Li3Pr2(BO3)3 (P21/c): theory against experiment

Volume
- calculated, r²SCAN: 10.49 Å³/atom
- expt.: 10.34 Å³/atom (diffraction)